* zinc-blende ZnSe (110) surface in F-43m, 6.0 Å thick film: LDA EA 4.08 eV; vs expt.: electron affinity = 4.12 eV ((110) face, photoemission ionisation energy minus band gap)
* InGaAlAs3 (11-20) surface in P3m1, 8.2 Å thick film: GGA-PBEsol EA 4.07 eV
* BaLa2HfO6, (001) film, slab thickness of about 9 Å, indexed in the ordered cell, La atoms nearest the surface replaced with Sc: GGA-PBEsol EA 2.23 eV
* AlBAsSb in R3m, (11-20) surface, 7.8 Å film: HSE EA 4.09 eV
* TiSnO4 (100) surface in I-4m2, 7.8 Å thick film: PBEsol+U EA 4.56 eV
* hübnerite (MnWO4), (001) surface, 5.0 Å thick film: r²SCAN EA 3.71 eV
* TiO2 in Pnma, (001) surface, 13.5 Å film: GGA-PBEsol EA 3.98 eV; vs expt.: TiO2 (rutile, P42/mnm): electron affinity = 4 eV (single crystal, vacuum-reduced n-type, derived using Au work function 4.9 eV, Au Schottky barrier height)
* CdZnSeTe in P3m1, (11-20) surface, 6.5 Å film: PBE+D3(BJ) EA 3.63 eV
* Bi2O2Se (101) surface in I4/mmm, 11.1 Å thick film: GGA-PBE EA 2.98 eV
* ordered Sn0.5Si0.5O2 (010) surface in P21212, 4.9 Å thick film: WC EA 4.94 eV
* SrSbBr (100) surface in Fdd2, 4.9 Å thick film: GGA-PBEsol (remark: doubtful: the cells may differ in a second way, such as a distortion that only some of them made, so their differences needn't come from the stated change) EA 3.68 eV
* rutile ZnF2 (110) surface in P42/mnm, 13.3 Å thick film: WC EA 5.02 eV
* zinc-blende ZnTe (110) surface, 4.4 Å thick film: GGA-PBE EA 3.09 eV; vs expt.: ZnTe (F-43m): electron affinity = 3.5 eV (300 K)
* wurtzite InSb (10-10) surface, 4.0 Å thick film: LAK EA 3.58 eV; vs expt.: InSb (cubic, F-43m): electron affinity = 4.59 eV
* WSnS2Te2 in Imm2, (110) surface, 10.7 Å film: revPBE EA 4.58 eV
* scheelite-type PbWO4 in I41/a, (001) surface, 11.9 Å film: MS2 EA 4.18 eV
* BAs in P63/mmc, sheet, number of layers: 4: r²SCAN EA 5.05 eV
* CrPSe4 in C2/m, sheet, 1 monolayer: rev-vdW-DF2 EA 5.30 eV
* YNbO4 in P2/c, (001) surface, 10.5 Å film: GGA-PBE EA 3.83 eV
* Cd4HgSSe4 (11-20) surface in R3m, 6.4 Å thick film: GGA-PBE EA 4.04 eV
* beta-Si3N4 (0001) surface, 4.4 Å thick film: HSE06@PBE EA 4.08 eV; vs expt.: Si3N4 (amorphous): electron affinity = 2 eV
* ordered ZnSe0.2Te0.8 (100) surface in I-4, 9.5 Å thick film: GGA-PBE EA 3.80 eV
* alpha-quartz-type BeF2 (0001) surface, 7.0 Å thick film: PBE+D3 EA 2.48 eV
* SnGe4Se2Te3 in Cm, (010) surface, 8.2 Å film: GGA-PBEsol EA 4.14 eV
* ZrO2 (100) surface in Pca21, 13.1 Å thick film: HSE06@PBE (remark: doubtful: the cells may differ in a second way, such as a distortion that only some of them made, so their differences needn't come from the stated change) EA 3.00 eV; vs expt.: ZrO2 (phase not stated): electron affinity = 2.07 eV
* InGa4P3As2 (11-20) surface in R3m, 6.0 Å thick film: GGA-PBE EA 4.74 eV
* In2AlSb3 (100) surface in I-4m2, 9.1 Å thick film: PBEsol+D3(BJ) EA 3.76 eV
* SnGeBi4Te8 in C2/m, sheet, number of layers: 2: rev-vdW-DF2 EA 4.53 eV
* GeP in C2/m, sheet, number of layers: 2: HSE (remark: doubtful: the k-mesh, or the interpolation on it, may be too coarse) EA 4.06 eV
* Bi2Sb2S3Te3, neutral missing Te atom (site 1 of 3) in a sheet, 20-atom simulation cell: GGA-PBE (remark: doubtful) EA 5.32 eV
* In2GaP3 (010) surface in Imm2, 12.1 Å thick film: GGA-PBEsol EA 3.95 eV
* Be3ZnSTeSe2 in Cm, (010) surface, 7.6 Å film: HSE06@PBE EA 3.82 eV